formula; space group; theory; calculated direct band gap [eV]; observed
cubic CsCdCl3; -; HSE06 hybrid DFT; 3.82; CsCdCl3 (P63/mmc): optical gap 4.75 eV (optical absorption)
Sr2ThS3; P6_3/mmc, hexagonal; HSE06 hybrid DFT; 0.34; -